Computed values

1. Li2PbSb2O7 (space group I4/mmm, #139): MACE-MPA-0 (machine-learned potential) minimum optical phonon frequency ω_min at the Γ point (imaginary modes negative) 17.40 cm^-1
2. baddeleyite-type hafnium dioxide: LDA E_f -4.2 eV atom⁻¹ [experiment: formation enthalpy = -1145 kJ/mol (monoclinic)]
3. scandium oxide fluoride (space group R-3m, #166): PET-OMat-S (machine-learned potential) cell volume per atom 11 Å³ per atom [experiment: ScOF (P21/c): volume = 11.46 Å³/atom (diffraction)]
4. Mg2SnSiO6 (space group R3, #146), ε = +3.6% along [0001], all other strain components zero: PBE+D3(BJ) theoretical minimum direct band gap 3.509 eV